First-principles data

r²SCANh predicts that neutral V_S (site 7 of 7) in lead bismuth sulfide Pb3Bi2S6 (P-1) (44-atom cell) has a theoretical widest gap near the Fermi level of 0.879 eV and a theoretical gap between filled and empty levels of 0.879 eV.
DD-PBE0 gives Sn_Ge in Sr3GeO5 (I4/mcm) (1 in 4) a theoretical widest gap near the Fermi level of 4.733 eV and a theoretical gap between filled and empty levels of 4.733 eV.
r2SCAN meta-GGA gives the rubidium mercury indium telluride RbHg2InTe4 (I222) a theoretical widest gap near the Fermi level of 1.650 eV and a theoretical gap between filled and empty levels of 1.650 eV.
HSE06 hybrid DFT predicts that Te_Ti in magnesium titanium oxide Mg2TiO4 (P4122) (1 in 4) has a theoretical widest gap near the Fermi level of 2.906 eV and a theoretical gap between filled and empty levels of 2.906 eV.
HSE06 hybrid DFT gives As_Ge (next to 4 Ge) in Ge3Si (Pmm2) (1 in 24) a theoretical widest gap near the Fermi level of 0.453 eV and a theoretical gap between filled and empty levels of 0.000 eV.
DD-r²SCANH gives neutral Al_Sc (site 2 of 2) in yttrium scandium aluminum nitride YSc4AlN6 (P2/m) (24-atom cell) a theoretical widest gap near the Fermi level of 1.652 eV and a theoretical gap between filled and empty levels of 1.652 eV.
HSE06 hybrid DFT gives neutral H_i in sodium calcium aluminum antimonide Na3Ca3AlSb4 (P63mc) (44-atom cell) a theoretical widest gap near the Fermi level of 0.986 eV and a theoretical gap between filled and empty levels of 0.000 eV.
HSEsol gives neutral Ge_Ti (site 3 of 3) in Ti3GeO8 (P2) (24-atom cell) a theoretical widest gap near the Fermi level of 3.751 eV and a theoretical gap between filled and empty levels of 3.751 eV.
HSE06+D3(BJ) predicts that Ga8TeSe5S2 (Pm) has a theoretical widest gap near the Fermi level of 1.825 eV and a theoretical gap between filled and empty levels of 1.825 eV.
HSE06 hybrid DFT predicts that ZrHf5N4O6 (Cm) has a theoretical widest gap near the Fermi level of 4.280 eV and a theoretical gap between filled and empty levels of 4.280 eV.
MN12-SX gives Ga_Cu in Cu2SiS3 (Cmc21) (1 in 12) a theoretical widest gap near the Fermi level of 1.811 eV and a theoretical gap between filled and empty levels of 1.811 eV. When undoped Cu2SiS3 (Cc) is measured, the band gap is 2.56 eV (powder).
DFT (PBEsol) predicts that neutral Te_S (site 1 of 4) in a sheet of Sb6S4Te5 (30-atom cell) has a theoretical widest gap near the Fermi level of 0.748 eV and a theoretical gap between filled and empty levels of 0.748 eV.
HSE06 hybrid DFT gives a neutral Sb vacancy in InSbGeTe4 (R3m) (28-atom cell) a theoretical widest gap near the Fermi level of 0.497 eV and a theoretical gap between filled and empty levels of 0.000 eV.
HSE06 hybrid DFT predicts that neutral Cu_i in In4P2AsSb (Cm) (32-atom cell) has a theoretical widest gap near the Fermi level of 0.277 eV and a theoretical gap between filled and empty levels of 0.000 eV.
evGW0@r²SCAN predicts that WMoSe3Te (Pmm2) has a theoretical widest gap near the Fermi level of 1.165 eV and a theoretical gap between filled and empty levels of 1.165 eV.
DD-r²SCANH predicts that orthorhombic LaGaO3 (Pnma) has a theoretical widest gap near the Fermi level of 6.404 eV and a theoretical gap between filled and empty levels of 6.404 eV. Experimentally, it has a band gap of 4.4 eV.
HSE06 hybrid DFT gives neutral Te_Zn (site 2 of 5) in Zn5S3Te2 (Cm) (30-atom cell) a theoretical widest gap near the Fermi level of 1.381 eV and a theoretical gap between filled and empty levels of 1.381 eV.
DD-RSH-CAM gives the magnesium cadmium mercury telluride MgCdHgTe3 (P-4m2) a theoretical widest gap near the Fermi level of 1.372 eV and a theoretical gap between filled and empty levels of 1.372 eV.
HSE06 hybrid DFT predicts that neutral V_O (site 1 of 3) in GaAgSe2O8 (C2/m) (48-atom cell) has a theoretical widest gap near the Fermi level of 3.096 eV and a theoretical gap between filled and empty levels of 3.096 eV.
r²SCAN+D3(BJ) gives Ir_Nb in trigonal NbLiO3 (1 in 8) a theoretical widest gap near the Fermi level of 1.489 eV and a theoretical gap between filled and empty levels of 0.000 eV. Experimentally, undoped NbLiO3 (R3c) has an optical gap of 3.8 eV (single crystal, approximate, absorption edge at 330 nm).
r2SCAN meta-GGA gives a neutral Ra vacancy in Ra2MgF6 (I4/mmm) (45-atom cell) a theoretical widest gap near the Fermi level of 7.420 eV and a theoretical gap between filled and empty levels of 0.000 eV.
DFT-LDA predicts that P_S (next to 2 Pd and 1 Pt) in platinum palladium sulfide PtPdS4 (C2/m) (1 in 24) has a theoretical widest gap near the Fermi level of 0.265 eV and a theoretical gap between filled and empty levels of 0.000 eV.
HSE06 hybrid DFT gives As_S (site 2 of 2) in Ag2Rb2GeS4 (C2/c) (1 in 16) a theoretical widest gap near the Fermi level of 1.293 eV, a theoretical gap between filled and empty levels of 1.272 eV, a net spin moment of the cell of 1 μB and a largest spin moment on one atom of 0.335 μB.
HSE06 hybrid DFT predicts that neutral V_Ga (site 1 of 3) in Al4Ga3P6As (Cm) (28-atom cell) (remark: doubtful: the moment doesn't fit the electron count, so bands are partly filled on this k-mesh) has a theoretical widest gap near the Fermi level of 1.192 eV, a theoretical gap between filled and empty levels of 0.000 eV, a net spin moment of the cell of 2 μB and a largest spin moment on one atom of 0.424 μB.
r²SCAN0 predicts that Sb_Se in Mg2SeTe (P4/mmm) (6.25% Sb) has a theoretical widest gap near the Fermi level of 1.645 eV, a theoretical gap between filled and empty levels of 1.645 eV, a net spin moment of the cell of 1 μB and a largest spin moment on one atom of 0.449 μB.
HSE06 hybrid DFT predicts that Pb6S2Se3Te (P3m1) has a theoretical widest gap near the Fermi level of 0.873 eV and a theoretical gap between filled and empty levels of 0.873 eV.
DD-r²SCANH predicts that K substituting for Rb in Rb2Ag2ZrSe2Te2 (C2) (1 in 8) has a theoretical widest gap near the Fermi level of 3.095 eV and a theoretical gap between filled and empty levels of 3.095 eV.
B3LYP predicts that the cesium manganese telluride CsMnTe2 (P-1) has a theoretical widest gap near the Fermi level of 0.520 eV, a theoretical gap between filled and empty levels of 0.520 eV and a largest spin moment on one atom of 4.043 μB.
HSEsol gives Pb_Si in rutile-type SiO2 (1 in 16) a theoretical widest gap near the Fermi level of 5.620 eV and a theoretical gap between filled and empty levels of 5.620 eV. In the lab, undoped SiO2 (P42/mnm) shows an optical gap of 8.75 eV (single crystal, 290 K, optical absorption threshold).
HSE06 hybrid DFT gives Co substituting for As in CdAs2 (I4122) (1 in 16) a theoretical widest gap near the Fermi level of 0.866 eV and a theoretical gap between filled and empty levels of 0.866 eV. As measured, undoped CdAs2 (tetragonal, I4122) has a band gap of 1.0 eV.
HSE06 hybrid DFT predicts that Ga2SrB2O7 (R32) has a theoretical widest gap near the Fermi level of 5.721 eV and a theoretical gap between filled and empty levels of 5.721 eV.
DD-PBE0 gives orthorhombic CdP2 a theoretical widest gap near the Fermi level of 2.018 eV and a theoretical gap between filled and empty levels of 2.018 eV. Experiment gives CdP2 (phase not stated) a band gap of 2.02 eV.